First-principles data

| formula | symmetry | method | volume [A^3/atom] | measured |
|---|---|---|---|---|
| EuZrB2O6 | R-3 | DFT-r2SCAN | 12.2 | - |
| VAuCu2S4 | P-42m | DFT-r2SCAN | 21.1 | - |
| ReVO6 | P1 | DFT-r2SCAN | 13.0 | - |
| Mn2AgSe3 | Cmc2_1 | r2SCAN+rVV10 | 24.8 | - |
| potassium calcium chloride (KCaCl3) | R-3 | r2SCAN+rVV10 | 30.2 | - |
| aluminum arsenate (AlAsO4) | P2/c | DFT-r2SCAN | 8.8 | AlAsO4 (P3121): volume 13.68 Å³/atom (diffraction) |
| Co2TaAl | Fm-3m | DFT-PBE | 13.2 | - |
| potassium tetrachloroborate (KBCl4) | I-42m | DFT-PBE | 29.6 | - |